Computed values

Formula & Space group & System & experiment & Method & Remark & m$_e$* [m₀] \\
\hline
Mg$_3$Zn$_2$O$_5$ & C2/m & - & - & PBE+U & - & 0.29 \\
ThSe$_3$ & P2$_1$/m & - & - & DFT (LDA) & - & 0.37 \\
WMoS2Se2 & Cm & - & - & PBE+D3(BJ) & doubtful & 0.67 \\
Li$_2$ScBiS$_4$ & C2/m & - & - & DFT-PBE & doubtful & 1.00 \\
V$_4$Fe$_4$Bi$_3$As & P$\bar{4}$3m & - & - & DFT-PBEsol & doubtful: the gap is so narrow that the bands may be inverted & 0.62 \\
alpha-MoO$_3$ & - & - & - & DFT-PBEsol & - & 0.90 \\
Hg$_4$TiGeSe$_8$ & C2 & - & - & DFT-PBEsol & - & 0.17 \\
ZnHfO$_3$ & R3c & - & - & DFT-r2SCAN & - & 0.41 \\
Ba$_2$SrZr$_2$Nb$_2$O$_{12}$ & R$\bar{3}$m & - & - & DFT-PBEsol & - & 0.58 \\
Ca$_4$SiBr$_4$ & P$\bar{4}$3m & - & - & DFT (LDA) & - & 0.16 \\
LaY$_3$Al$_4$O$_{12}$ & Im$\bar{3}$m & - & - & DFT-PBE & - & 0.50 \\
PbCd2SeTe2 & Cm & - & - & DFT-r2SCAN & doubtful & 0.38 \\
GaS & P-6m2 & - & - & DFT (LDA) & - & 0.45 \\
Pb$_8$SSe$_6$Te & No. 10 & - & - & rev-vdW-DF2 & doubtful: the gap is so narrow that the bands may be inverted & 0.13 \\
Bi2Sb2Se3STe2 & Pm & - & - & PBE+D3(BJ) & doubtful & 0.14 \\
Na$_8$HfO$_6$ & R$\bar{3}$ & - & - & DFT-PBEsol & - & 0.36 \\
ZrTi$_3$S$_2$O$_6$ & C2/m & - & - & r2SCAN+rVV10 & doubtful & 0.34 \\
Cs2PbSnIBr5 & Pmmm & - & - & revPBE+D3(BJ) & - & 0.16 \\
AlNbO$_4$ & Cmc2$_1$ & - & - & DFT-r2SCAN & - & 2.40 \\
Al$_4$As$_3$P & P6$_3$mc & - & - & DFT-PBEsol & doubtful & 0.31 \\
CdMnSeTe & R3m & - & - & DFT-PBEsol & not the ground state; doubtful: the gap is so narrow that the bands may be inverted & 0.77 \\
InGaP$_2$ & Cm & - & InGaP2 (alloy, F-43m): electron mass = 0.092 m_e (film, optically detected cyclotron resonance) & DFT-PBEsol & doubtful & 0.22 \\
Pb$_2$LaNbS$_3$O$_3$ & Pmm2 & - & - & DFT-PBEsol & doubtful & 0.69 \\
MgCd$_2$Zn$_3$O$_6$ & P31m & - & - & DFT (LDA) & - & 0.12 \\
WMoSSe$_3$ & Cm & 2D sheet, 1 monolayer & - & DFT (LDA) & doubtful & 0.51 \\
Zr$_2$PtSe$_2$S$_4$ & - & 2D sheet & - & GFN1-xTB (tight binding) & doubtful & 0.85 \\
Hf$_2$ZrTiN$_4$Br$_4$ & Fmm2 & 2D sheet, 2 ML & - & PBE+D3(BJ) & - & 0.34 \\
SiS2 & P21/c & sheet, 2 layers & - & r2SCAN+rVV10 & doubtful & 0.92 \\
NaLaSn$_2$O$_6$ & I$\bar{4}$2m & - & - & DFT-PBEsol & - & 0.31 \\
HfSnSi$_2$O$_8$ & I$\bar{4}$m2 & - & - & DFT-PBE & - & 0.41 \\
Al2ClF5 & I4/mmm & - & - & DFT-r2SCAN & - & 0.50 \\
InGaO3 & Cm & - & - & DFT-PBEsol & - & 0.18 \\